PBEsol predicts that AlFe4Mn2Sn5 (space group Immm, orthorhombic) has a volume of 17.0 Å³/atom.
AM05 gives rhombohedral BaO3Ti a volume of 12.9 Å³/atom. In the lab, BaO3Ti (R3m) shows a volume of 12.85 Å³/atom (diffraction).